Computed values

* CdHgS2 (P3m1): optB88-vdW (remark: without LO-TO splitting) maximum zone-center phonon frequency (no LO-TO splitting) 286 cm-1
* trigonal NbWS4 (No. 164), biaxial ε_∥ = -0.75%, (0001) plane: PBE+D3(BJ) ΔE vs. the undeformed cell 1.915 meV atom⁻¹, mean in-plane normal stress in the tension-positive convention -2.084 GPa
* orthorhombic MoSiO4 (No. 65): PBE theoretical density 5.434 g/cc, mean NN distance 1.829 Å, lattice constant a 6.401 Å, unit cell dimension b 6.588 Å, c-axis lattice parameter 2.725 Å, ⟨d_NN⟩ (Si site, 6-fold coordination) 1.797 Å
* GeSc2SeTe3, nanosheet, biaxially strained in plane by -0.5%: HSEsol calculated direct band gap 1.041 eV
* CaZn3O4 (Amm2): mBJ m_e* 0.38 m_0
* 1T-SnSe2 (No. 164): GW (G0W0 from PBE) calculated direct band gap 1.334 eV; vs observed: smallest direct gap 1.62 eV (CdI2 type (C6), direct transition, optical absorption)
* monoclinic SnSi3O8 (No. 12): LDA calculated direct band gap 2.815 eV
* monoclinic SnGeO2 (No. 11): rev-vdW-DF2 cell volume per atom 18.3 A^3/atom
* rutile TiO2 (P42/mnm), -1.5% biaxial strain in the (100) plane: LDA ΔE vs. the undeformed cell 4.236 meV atom⁻¹, mean in-plane normal stress in the tension-positive convention -4.553 GPa
* tetragonal SnSi7 (No. 115), at the lattice parameters of GeSi7: GFN1-xTB (tight binding) bulk modulus B 100 GPa
* tetragonal Sc2TaVO8 (No. 82), biaxial ε_∥ = -3%, (001) plane: B3LYP calculated electronic band gap 4.33 eV
* monoclinic CoNiAl2 (No. 10), biaxial ε_∥ = +0.75%, (010) plane: PBEsol DOS within ~0.2 eV of E_F 0.719 states/eV per atom, mean magnitude of the group velocity on the Fermi surface 3.326 10⁵ m/s, spin polarization P close to the Fermi level -34.86 %, largest local spin magnetic moment μ_spin 0.655 Bohr magnetons, ΔE vs. the undeformed cell 1.222 meV atom⁻¹, mean in-plane normal stress in the tension-positive convention 2.127 GPa
* monoclinic CdMgS2 (No. 8): PBEsol calculated direct band gap 1.984 eV
* tetragonal Sr2TiMnO6 (No. 123), uniaxial [100] strain of +2%: PBE (remark: not the ground state) largest local spin magnetic moment μ_spin 2.565 Bohr magnetons
* orthorhombic SrZrO3 (No. 38): PBE energy relative to the Pm-3m phase -2.86 meV atom⁻¹
* rutile SnO2: CHGNet 0.3.0 (machine-learned potential) bulk modulus B 148 GPa; vs observed: bulk modulus 212.3 GPa (adiabatic)
* monoclinic SnPbSeTe (No. 11), biaxial ε_∥ = +1.2%, (100) plane: LDA cell volume per atom 29.1 A^3/atom
* orthorhombic TlAuO (No. 67): PBEsol cell volume per atom 22.2 A^3/atom
* tetragonal BaSrHf2O6 (No. 123): AM05 calculated electronic band gap 3.65 eV
* monoclinic GaAl3N4 (No. 6), +3.6% [100] uniaxial strain, lateral dimensions fixed: HSE06@PBE calculated electronic band gap 4.46 eV; vs observed: Al0.75Ga0.25N (alloy, wurtzite, P63mc): band gap 5.25 eV (film, 300 K, deep-UV photoluminescence)
* ZnAl2O4 spinel: HSE06@PBE calculated electronic band gap 5.99 eV
* hexagonal WMoSe2Te2 (No. 187), biaxial ε_∥ = +1.2%, (0001) plane: GW (G0W0 from PBE) (remark: doubtful: the step to a band edge, which was taken from another method's bands, may not hold here) calculated electronic band gap 0.82 eV
* hexagonal CsHgSb (No. 194): PBE+D3(BJ) (remark: without LO-TO splitting) maximum zone-center phonon frequency (no LO-TO splitting) 146 cm-1
* cubic WS3 (No. 221), biaxial ε_∥ = -1.2%, (111) plane: optB88-vdW (remark: doubtful) ΔE vs. the undeformed cell 2.709 meV atom⁻¹
* Re2Al (I4/mmm): PBEsol DOS within ~0.2 eV of E_F 0.448 states/eV per atom, mean magnitude of the group velocity on the Fermi surface 4.915 10⁵ m/s, direction-averaged ω_p 4.890 eV, Drude plasma frequency for light polarized in the basal plane 5.128 eV, Drude plasma energy ħω_p along the c axis 4.375 eV, ρ_0λ averaged over transport directions 11.82 10⁻¹⁶ Ω m²
* tetragonal GaAl2NP2 (No. 119): PBE enthalpy of formation -0.59 eV per atom
* PtNi3Si2 (P-3m1): PBEsol (remark: doubtful: it includes the strain energy of another functional's geometry) enthalpy of formation -0.56 eV per atom
* trigonal RhCo (No. 156): PBEsol lattice constant a 2.614 Å, c-axis lattice parameter 33.05 Å, theoretical density 11.00 g/cc, mean NN distance 2.522 Å
* rhombohedral CaY2CrO6 (No. 148), P = 4 GPa: LAK cell volume per atom 12.6 A^3/atom
* hexagonal ScAl3C3 (No. 194), biaxial ε_∥ = +2.25%, (0001) plane: PET-OMAD-S (machine-learned potential) cell volume per atom 11.9 A^3/atom; vs observed: unstrained ScAl3C3 (P63/mmc): volume 11.68 Å³/atom (diffraction)
* SnGe (P63mc): r²SCAN energy relative to the I-4m2 phase -231.7 meV atom⁻¹
* tetragonal Sr2MnFeO6 (No. 123): r²SCAN magnetic moment 0.70 μ_B/atom